Computed values

SrLa2InN in P4/mmm, no. 123
functional: r2SCAN+rVV10
calculated bandgap: 0.00 eV

Rb2LiMnBr5 in Cmc21
functional: r2SCAN+U+rVV10
calculated bandgap: 3.94 eV

Co3CuN in Pm-3m, no. 221
functional: DFT-r2SCAN
calculated bandgap: 0.00 eV

NbMoSe5 in P21/m, no. 11
functional: DFT-HSE06
calculated bandgap: 0.00 eV

Sr5Ca3Mn7FeO24 in Cm, no. 8
functional: DFT-HSE06
calculated bandgap: 0.00 eV

Tl2ScInF6 in R-3, no. 148
functional: DFT-HSE06
calculated bandgap: 3.43 eV

Mn3SBr7 in P3, no. 143
functional: DFT-HSE06
calculated bandgap: 0.81 eV

Sr2MnZrO6 in Fm-3m, no. 225
functional: GW (G₀W₀@r2SCAN)
calculated bandgap: 3.67 eV

C6H14Cl2Na2O9S2 in C2/c, no. 15
functional: DFT-HSE06
calculated bandgap: 6.66 eV

BaO6H4 in P1, no. 1
functional: DFT-HSE06
calculated bandgap: 5.16 eV

LiTlCdO3 in P21/m
functional: DFT-HSE06
calculated bandgap: 1.45 eV

Ba3MnS5 in I4/mcm, no. 140
functional: r2SCAN+rVV10
calculated bandgap: 0.43 eV

K2Sc(CO3)(PO4) in P21/m
functional: DFT-HSE06
calculated bandgap: 6.53 eV

Pb3Cd2O8 in C2/m, no. 12
functional: DFT-HSE06
calculated bandgap: 1.46 eV

Na4Y3ScS8 in R-3m, no. 166
functional: DFT-HSE06
calculated bandgap: 3.05 eV

Rb3InI4 in Cmmm, no. 65
functional: DFT-HSE06
calculated bandgap: 3.68 eV

SrGa2(SeO3)4 in P-1, no. 2
functional: DFT-r2SCAN
calculated bandgap: 4.67 eV

Be4Te3Se in P-4m2, no. 115
functional: GW (G₀W₀@r2SCAN)
calculated bandgap: 3.24 eV

Na5CeO5 in C2/m, no. 12
functional: DFT-HSE06
calculated bandgap: 0.41 eV

Sr3YCr2O8 in P1, no. 1
functional: DFT-HSE06
calculated bandgap: 1.95 eV

CaB2O4 in P63
functional: DFT-HSE06
calculated bandgap: 7.83 eV

MgAl2TeS6 in C2/c, no. 15
functional: DFT-HSE06
calculated bandgap: 2.35 eV

Cs2SeBr4 in I4/mmm, no. 139
functional: DFT-HSE06
calculated bandgap: 2.89 eV

Ba2CaB6O12 in R-3, no. 148
functional: GW (G₀W₀@r2SCAN)
calculated bandgap: 8.17 eV
observed: optical gap 6.97 eV (single crystal, UV transmission cutoff)